Calculated properties

Task: estimate the DFT (PBE) result for rhombohedral LaY2ScO6 (R3, rhombohedral) (+2% [11-20] uniaxial strain).
Answer: E_strain 3.165 meV per atom and tension-positive uniaxial stress 3.629 GPa

Q: What does DFT (PBEsol) give for tetragonal Ca4SeTe3 (P-4m2, tetragonal)?
A: The ρ_calc is 3.636 g/cm³, the average nearest-neighbor distance is 2.945 Å, the unit cell dimension a is 5.436 Å, the unit cell dimension c is 9.615 Å and the mean Ca-site bond distance (CN = 4) is 2.984 Å.

Q: What does AM05 give for Fe3NiB2 (Fmm2)?
A: The average DOS within approximately ±0.2 eV of the Fermi level is 0.742 states/eV per atom, the DOS spin polarization near EF is -19.74 % and the maximum local spin moment is 2.003 Bohr magnetons.

Q: What does optB88-vdW give for TiCr2NbO8 (Cmmm) (on the lattice of TiRu2NbO8)?
A: The net magnetization is 0.42 μB/atom.

Task: estimate the PET-MAD-S 1.6+D3(BJ) (machine-learned potential) result for GaAl3P3As (Cm) (+2% biaxial strain in the (001) plane).
Answer: V/N 21.2 Å³ per atom

Task: estimate the DFT (PBEsol) result for CuCr2O3 (C2/m).
Answer: V/N 10.0 Å³ per atom

Task: estimate the r2SCAN meta-GGA result for orthorhombic AlGaS2Te (Imm2, orthorhombic).
Answer: harmonic mean of the directional hole effective masses 1.681 m₀

Q: What does DFT (PBE) give for cubic calcium boride (Pm-3m, cubic) (biaxially strained by +1.6% in the (110) plane)?
A: The E_strain is 4.314 meV per atom and the mean in-plane normal stress in the tension-positive convention is 4.362 GPa.

Task: estimate the DFT (PBE) result for tetragonal CdSnS2 (I4/mcm, tetragonal) (remark: doubtful: it relaxed to a cell whose proportions differ from the given one's by over 8%).
Answer: average DOS within approximately ±0.4 eV of the Fermi level 0.292 states/eV per atom

Q: What does SevenNet-0 (machine-learned potential) give for InGa2AlO6 (R3) (-2.25% uniaxial strain along [1-100])?
A: The V/N is 10.4 Å³ per atom.

Q: What does PET-MAD-S 1.6 (machine-learned potential) give for rhombohedral Al4NP3 (R3m, rhombohedral) (at the lattice parameters of Ga4NP3)?
A: The elastic stiffness coefficient c44 is 50.23 GPa.

Q: What does PET-MAD-S 1.6+D3(BJ) (machine-learned potential) give for t-elemental selenium (biaxially strained by -1.6% in the (0001) plane) (remark: doubtful: it relaxed to a cell whose proportions differ from the given one's by over 8%)?
A: The wavenumber of the lowest-lying optical phonon at the Brillouin zone centre (negative if imaginary) is 98.87 cm^-1.

Q: What does DFT (PBEsol) give for perovskite europium(II) titanate (Pm-3m, cubic) (biaxially strained by +2.4% in the (110) plane)?
A: The net magnetization is 1.37 μB/atom.
In experiments on unstrained EuTiO3 (I4/mcm), the saturation moment per atom is 1.386 μB (powder, in a saturating field, 1.3 K, saturation magnetisation above 1.4 T).

Task: estimate the DFT (PBEsol) result for orthorhombic Hf2ZrTiO8 (Amm2, orthorhombic).
Answer: computed VBM–CBM gap 2.75 eV

Q: What does vdW-DF-cx give for monoclinic Mg4SSe3 (Pm, monoclinic)?
A: The computed minimum direct energy gap is 2.860 eV.

Q: What does DFT (PBE) give for hexagonal Mn10PdAg3 (P63/mmc, hexagonal)?
A: The V/N is 16.6 Å³ per atom.